{"formula": "LaCuZnAs2", "sg": "P3m1", "xc": "HSE06", "theoretical Eg [eV]": 0.46}
{"formula": "LiYW2O8", "sg": "P2/c", "xc": "r2SCAN", "formation energy from the elements [eV per atom]": -2.75}
{"formula": "CsCl-type thallium fluoride", "xc": "HSE06", "net magnetization [μB/atom]": 0.00}
{"formula": "CoTcF6", "sg": "R-3", "xc": "r2SCAN+U", "volume [Å3/atom]": 13.1}
{"formula": "TiVN2", "sg": "R-3m, #166", "xc": "PBE", "formation energy from the elements [eV per atom]": -1.35}
{"formula": "HgScBr3", "sg": "P-3, #147", "xc": "HSE06", "theoretical Eg [eV]": 0.64}
{"formula": "Re2Co2BeSi", "sg": "Cmcm, #63", "xc": "r2SCAN", "crystal density [g/cc]": 13.23, "cohesive energy [eV per atom]": 5.80, "total DOS at the Fermi energy [per eV per atom]": 0.549}
{"formula": "VCl2·2H2O", "sg": "P21, #4", "case": "element: V", "xc": "PBEsol+U+V", "mean linear-response U [eV]": 5.53, "mean extended Hubbard parameter V for metal–ligand pairs (linear response) [eV]": 0.36, "d-orbital contribution to the valence band maximum from PBEsol+U+V [%]": 63}
{"formula": "Li3LaBi2", "sg": "P-3m1, #164", "xc": "HSE06", "theoretical Eg [eV]": 0.35}
{"formula": "rubidium ferrite", "sg": "Pna21, #33", "observed": "RbFeO2 (Pbca): volume = 16.86 Å³/atom (298 K, diffraction)", "xc": "r2SCAN+U+rVV10", "volume [Å3/atom]": 16.9}
{"formula": "GdCu2I5", "sg": "C2/c, #15", "xc": "r2SCAN+rVV10", "crystal density [g/cc]": 5.67, "formation energy with respect to competing phases [meV atom⁻¹]": 18, "cohesive energy [eV per atom]": 3.35}
{"formula": "MnMoBr6", "sg": "P312, #149", "xc": "r2SCAN+U+rVV10", "volume [Å3/atom]": 27.9}
{"formula": "Fe2S3", "sg": "Cmc21", "xc": "r2SCAN+rVV10", "formation energy from the elements [eV per atom]": -0.44}
{"formula": "CsAlVF6", "sg": "Imma, #74", "xc": "r2SCAN+U", "crystal density [g/cc]": 4.04, "formation energy with respect to competing phases [meV atom⁻¹]": -38}
{"formula": "calcium hydride iodide", "sg": "P4/nmm, #129", "xc": "HSE06", "theoretical Eg [eV]": 4.14}
{"formula": "Rb3Lu3Te2S4", "sg": "R-3m, #166", "xc": "r2SCAN+rVV10", "crystal density [g/cc]": 5.62, "cohesive energy [eV per atom]": 4.70}
{"formula": "LuMnGe", "sg": "P4/nmm, #129", "xc": "r2SCAN", "crystal density [g/cc]": 8.91, "formation energy with respect to competing phases [meV atom⁻¹]": 16, "cohesive energy [eV per atom]": 4.47, "total DOS at the Fermi energy [per eV per atom]": 0.57}
{"formula": "Cs5CuO3", "sg": "P4/mmm, #123", "xc": "PBE", "volume [Å3/atom]": 30.5}
{"formula": "NiRuSbO6", "sg": "P-421m, #113", "xc": "r2SCAN+U", "crystal density [g/cc]": 6.44, "total DOS at the Fermi energy [per eV per atom]": 0.037}
{"formula": "ScCr(BO3)2", "sg": "R-3, #148", "xc": "HSE06", "theoretical Eg [eV]": 4.59}
{"formula": "NiAs-type titanium monosulfide", "observed": "volume = 15.18 Å³/atom (diffraction)", "xc": "PBE", "volume [Å3/atom]": 14.9}
{"formula": "Cs2LiScCl6", "sg": "R-3m", "xc": "r2SCAN+rVV10", "crystal density [g/cc]": 3.28, "formation energy with respect to competing phases [meV atom⁻¹]": -23, "cohesive energy [eV per atom]": 3.99}
{"formula": "Y4Pd3Sb4", "sg": "P-43m", "xc": "PBE", "volume [Å3/atom]": 25.2}
{"formula": "inverse spinel copper ferrite", "sg": "Imma, #74", "xc": "r2SCAN", "noncollinear stabilization energy relative to the most stable collinear configuration [meV per magnetic atom]": 0.0, "noncollinear stabilization energy with the crystal structure held fixed [meV per magnetic atom]": 0.0, "energy gain of noncoplanar order over the lowest coplanar or collinear state [meV per magnetic atom]": 0.0, "E(trial's own order) − E(lowest order found, collinear or not) [meV per magnetic atom]": 0.0, "m_net per magnetic atom (spins free to rotate) [μB]": 0.33, "magnetisation with non-collinear order allowed [T]": 0.16}
{"formula": "magnesium dititanate", "sg": "Cmcm, #63", "observed": "linear thermal expansion coefficient = 15.64 10⁻⁶/K (pseudobrookite, along c, 298 to 873 K, in situ neutron powder diffraction)", "xc": "PET-OMat, quasi-harmonic to first order, on a structure that the potential relaxed and DFT didn't", "thermal expansion coefficient along the c axis at 300 K from a machine-learned potential [10⁻⁶/K]": 12.4}
{"formula": "CuAs2O6", "sg": "P-31m, #162", "xc": "PBEsol", "crystal density [g/cc]": 5.78, "total DOS at the Fermi energy [per eV per atom]": 0.30}
{"formula": "MgZrF6", "sg": "Fm-3m", "case": "element: Mg, temperature: 800, vacancies: 2", "xc": "PET-MAD corrected by r2SCAN+rVV10, by classical dynamics", "remark": "an upper limit", "log10 Mg self-diffusivity (or upper limit) in MD simulations with a DFT-corrected force field at T = 800 K and 2% Mg-site vacancy concentration [cm²/s]": -7.79, "log₁₀ Mg-ion conductivity (or upper bound) at 800 K with 2% Mg vacancies from MD with a DFT-corrected potential [S/cm]": -2.92}
{"formula": "NaPbF3", "sg": "Cmcm, #63", "xc": "r2SCAN+rVV10", "net magnetization [μB/atom]": 0.00}
{"formula": "CuSnF6", "sg": "P-1, #2", "xc": "optB86b-vdW", "remark": "the magnetic order is undecided", "maximum atomic magnetic moment μ_max [μB]": 0.74, "spontaneous magnetization [T]": 0.11}
{"formula": "Fe5Co4Ga", "sg": "P63/mmc, #194", "xc": "r2SCAN", "maximum atomic magnetic moment μ_max [μB]": 2.95, "spontaneous magnetization [T]": 1.97, "magnitude of the spin polarization at the Fermi level [%]": 33, "ferromagnetic stabilization energy relative to the lowest competing magnetic order [meV per magnetic atom]": 49}
{"formula": "YNb2Os3", "sg": "P4/mmm, #123", "xc": "r2SCAN", "net magnetization [μB/atom]": 0.00}
{"formula": "BaRhSn", "sg": "P4/nmm, #129", "xc": "PBE", "volume [Å3/atom]": 29.5}